Ge1 S1, neutral vacancy on the S sublattice in a sheet, 32-atom simulation cell, Ge-rich chemical potentials by SCAN (remark: doubtful: it includes the strain energy of another functional's geometry) → energy of formation 1.92 eV
rhombohedral C1 Ge1 Si2(11$\bar{2}$0) (R3m, No. 160), 6.6 Å thick by LDA → nearest-neighbor distance averaged over all atoms 1.991 Å, height difference between the highest and lowest nuclei in the film 6.644 Å, shortest nearest-neighbor distance 1.819 Å
triclinic Ge1 N4 Si2 (P1, No. 1) by MACE-MPA-0 (machine-learned potential) → ΔE$_{f}$ -0.81 eV per atom
Cd4Se2STe (Amm2) by PBE → mixing energy relative to Cd$_{4}$S$_{3}$Te and Cd$_{4}$Se$_{3}$Te in the Amm2 structure 4.869 meV/atom
In4Ga4As4BiSb3 (R3m) by HSEsol → calculated energy band gap 0.15 eV
orthorhombic As1 Co1 Mn1 (Pmm2, No. 25) by PBEsol → mean density of states in a window of roughly ±0.2 eV centred on E$_{F}$ 0.637 states/eV per atom, near-E$_{F}$ spin polarization -48.25 %, maximum local spin moment 2.699 Bohr magnetons
hexagonal Nb1 Se4 W1 (P$\bar{6}$m2, No. 187), substitutional Bi on the W site, site fraction 1/4 by GFN1-xTB (tight binding) (remark: doubtful: it relaxed to a cell whose proportions differ from the given one's by over 8%) → mean density of states in a window of roughly ±0.4 eV centred on E$_{F}$ 0.694 states/eV per atom
orthorhombic B1 N1 (Fmm2, No. 42), +0.75% biaxial strain in the (010) plane by rev-vdW-DF2 → a-axis lattice constant 2.531 Å, unit-cell parameter b 6.562 Å, lattice parameter c 4.377 Å
In4PSbAs2 (Pmm2) by PBEsol (remark: doubtful) → elastic-constant Debye temperature T$_{D}$ 235.1 K
orthorhombic Cd1 O4 Zn3 (Amm2, No. 38) by PBEsol → a-axis lattice constant 3.296 Å, unit-cell parameter b 7.843 Å, lattice parameter c 8.258 Å, ρ 5.796 g/cm^3, nearest-neighbor distance averaged over all atoms 1.977 Å, average distance between O and its 4 nearest neighbours 2.028 Å
orthorhombic S3 Se1 Sn2 (Imm2, No. 44), substitutional As on the S site (site 2 of 3), site fraction 1/12 by PET-OMat-S (machine-learned potential) → substitutional energy 1.44 eV
rhombohedral Al1 O3 Y1 (R32, No. 155), neutral Y self-interstitial, calculated in a cell of 40 atoms by r²SCAN+D3(BJ)-ATM → net spin magnetic moment per cell 1 Bohr magnetons, maximum local spin moment 0.132 Bohr magnetons
rock-salt ScS (Fm-3m), (110) surface, 14.6 Å film by r2SCAN → calculated energy band gap 0.00 eV; vs measured: bulk ScS (Fm-3m): band gap 0 eV (metallic, no gap)
Ga2AlAs2Sb (Cm), neutral As-on-Al antisite (site 1 of 2), 36-atom cell by PBE (remark: doubtful) → net spin magnetic moment per cell 0.200 Bohr magnetons, maximum local spin moment 0.020 Bohr magnetons
orthorhombic Al2 Ga1 In1 Sb4 (Pmm2, No. 25) by PBE → ρ 4.766 g/cm^3, nearest-neighbor distance averaged over all atoms 2.714 Å, a-axis lattice constant 4.474 Å, unit-cell parameter b 8.961 Å, lattice parameter c 6.306 Å, average distance between Ga and its 4 nearest neighbours 2.700 Å
alpha-quartz SiO2 (P3121), (0001) surface, 5.4 Å film by PBE → VBM depth below vacuum 8.25 eV; vs measured: SiO2 (amorphous): ionisation energy 9.4 eV